Simulation summary

ZrTiSi2 (zirconium titanium silicide) in No. 26, (001)-plane biaxial strain: +1.2%
functional: LDA
density of states within about 0.2 eV of the Fermi energy: 0.299 states/eV per atom

InNaO (indium sodium oxide) in No. 123, (110)-plane biaxial strain: +1.5%
functional: PBEsol
lattice constant a: 3.357 angstrom
c: 4.512 angstrom
density: 5.024 g cm⁻³
mean nearest-neighbour (NN) spacing: 2.286 angstrom
shortest Na nearest-neighbour distance: 2.345 angstrom
maximum first-shell Na–neighbour separation r_max: 2.402 angstrom

Ta2Nb3N5 (tantalum niobium nitride) in No. 187
functional: LDA
density of states within about 0.2 eV of the Fermi energy: 0.086 states/eV per atom

Y2Ni5Cu5 in Pmmm
functional: PBE
maximum site-projected spin moment: 0.000 μ_B

Sr2HfFeO6 in Fm-3m, -1.6% biaxial strain in the (001) plane
functional: r2SCAN
density: 7.101 g cm⁻³
mean nearest-neighbour (NN) spacing: 2.052 angstrom
shortest Fe nearest-neighbour distance: 1.844 angstrom
maximum first-shell Fe–neighbour separation r_max: 1.915 angstrom
strain component in the direction normal to (001): 1.229 %

Hf2Ti3NbN6 (hafnium titanium niobium nitride) in No. 8
functional: SevenNet-0 (machine-learned potential)
cell volume per atom: 10.6 Å³/atom

CuInGaO4 (copper indium gallium oxide) in No. 74
functional: MACE-MPA-0 (machine-learned potential)
remark: without LO-TO splitting
ω_max(Γ): 525 cm-1

ZnGeN2 in No. 160
functional: PBE
remark: doubtful: it includes the strain energy of another functional's geometry
enthalpy of formation: 0.03 eV per atom

CdI2-type FeI2
functional: LDA
density of states within about 0.2 eV of the Fermi energy: 1.262 states/eV per atom
Fermi velocity averaged over the Fermi surface: 0.876 10⁵ m/s
spin polarisation in the vicinity of the Fermi level: -97.76 %
maximum site-projected spin moment: 3.248 μ_B
expt.: ordered moment = 3.7 μB (CdI2 type, for Fe)

hexagonal-diamond Ge in P63/mmc, +1.6% uniaxial strain along [11-20]
functional: PBE
lowest optical-branch frequency at the BZ center (negative for an imaginary mode): 51.41 cm-1

TaNbO5 (tantalum niobium oxide) in No. 6, uniaxially strained by -1% along [100]
functional: PET-MAD-S 1.6 (machine-learned potential)
cell volume per atom: 13.7 Å³/atom

Co2FeMg intermetallic in No. 225
functional: EAM (force field)
lowest optical-branch frequency at the BZ center (negative for an imaginary mode): 167.9 cm-1

Cd4Te3Se in P-43m, +0.5% biaxial strain in the (111) plane
functional: PBE
strain energy: 0.235 meV atom⁻¹
average in-plane stress (σ_xx + σ_yy)/2 (tensile > 0): 0.335 GPa

SrMgMnF6 (strontium magnesium manganese fluoride) in No. 163
functional: PBE+U
enthalpy of formation: -3.68 eV per atom

RuTe2 in Pa-3
functional: r2SCAN
density: 8.861 g cm⁻³
mean nearest-neighbour (NN) spacing: 2.667 angstrom
lattice constant a: 6.440 angstrom
mean bond length between the Ru site and its 6 nearest neighbours: 2.667 angstrom
expt.: density = 9.066 g/cm³ (pyrite), a = 6.403 Å (pyrite)

Sc3GaN4 in R-3m
functional: PBE
elastic stiffness constant C13: 89.36 GPa
elastic stiffness constant C33: 410.0 GPa
elastic stiffness constant C44: 95.15 GPa
polycrystalline Poisson's ratio ν (Hill average): 0.262
longitudinal wave velocity of the polycrystalline aggregate: 8.465 km/s
transverse elastic wave velocity in the polycrystal: 4.807 km/s

Ge4SSe3 in No. 8
functional: rev-vdW-DF2
density: 5.100 g cm⁻³
mean nearest-neighbour (NN) spacing: 2.523 angstrom
lattice constant a: 8.695 angstrom
lattice parameter b: 7.693 angstrom
c: 11.72 angstrom
lattice angle β of the conventional cell: 111.7 degrees

orthorhombic MgSiN2 in No. 33, +2.4% (010) biaxial strain, out-of-plane dimension fixed
functional: PBEsol
remark: without LO-TO splitting
ω_max(Γ): 904 cm-1
expt.: unstrained MgSiN2 (wurtzite-derived orthorhombic, Pna21): highest zone-centre phonon = 1026 cm⁻¹ (powder, Raman)

SnGeSi2O8 in No. 10, (001)-plane biaxial strain: +0.75%
functional: PBEsol
m_e*: 0.29 m_0

HfMo2ReS8 (hafnium molybdenum rhenium sulfide) in No. 156
functional: PBE+D3(BJ)
density: 6.178 g cm⁻³
mean nearest-neighbour (NN) spacing: 2.433 angstrom
lattice constant a: 3.256 angstrom
c: 23.80 angstrom
mean bond length between the Hf site and its 6 nearest neighbours: 2.496 angstrom

Sn5S2Se2Te in No. 166, at the lattice parameters of Ge5S2Se2Te
functional: PW91
remark: doubtful
density of states within about 0.2 eV of the Fermi energy: 0.090 states/eV per atom

CdSn2O3 (cadmium tin oxide) in No. 12, uniaxially strained by +2.4% along [010]
functional: r2SCAN
lattice constant a: 9.882 angstrom
lattice parameter b: 5.620 angstrom
c: 8.454 angstrom
density: 6.132 g cm⁻³
mean nearest-neighbour (NN) spacing: 2.169 angstrom
shortest Sn nearest-neighbour distance: 2.130 angstrom

Sb2S3 in No. 62, uniaxially strained by -0.75% along [010]
functional: PBE+D3(BJ)
strain energy: 0.338 meV atom⁻¹
uniaxial normal stress (compression negative): -0.618 GPa

alpha-CsSnI3 in Pm-3m, -1.2% uniaxial strain along [111]
functional: PBE
calculated band gap E_g: 0.35 eV